Crystal, Space group, System, Functional, Volume per atom [A^3/atom], lab value
WMoO6, P4cc, -0.8% biaxial strain in the (001) plane, MACE-MPA-0 (machine-learned potential), 14, -
NiCoSi₂, Pmn2₁, -, BLYP, 13, -
Sn (tin), P4₃2₁2, -, GGA-PBE, 32, Sn (I41/amd): volume 27.05 Å³/atom (diffraction)
NdPt5, P6/mmm, +2% uniaxial strain along [0001], SevenNet-l3i5 (machine-learned potential), 19, unstrained NdPt5 (P6/mmm): volume 18.12 Å³/atom (diffraction)
FeY₂NaO₆, R3̄, under uniaxial strain of -1.5% in the [0001] direction, GGA-PBEsol, 12, -
Pb₃ZnO₄, P4mm, under uniaxial strain of -0.5% in the [100] direction, PBE+D3(BJ), 18, -
PbCl₂ (lead chloride), Cmce, -, rev-vdW-DF2, 32, PbCl2 (Pnma): volume 25.91 Å³/atom (diffraction)
Pb₅S₄Se, I4/mmm, under 6 GPa, r²SCAN, 25, -
Cu2ZnSnSe4, I-42m, -1.6% uniaxial strain along [100], PET-MAD-S 1.6+D3(BJ) (machine-learned potential), 23, unstrained Cu2ZnSnSe4 (I-42m): volume 22.93 Å³/atom (diffraction)
tetragonal lead titanate, -, -, SevenNet-0 (machine-learned potential), 14, volume 12.63 Å³/atom (diffraction)
L12 Pt₃Ti, Pm3̄m, -, EAM (force field), 15, volume 14.80 Å³/atom (diffraction)
Mg3Zn4S3Se4, Imm2, -4.5% biaxial strain in the (001) plane, GGA-PBEsol, 22, -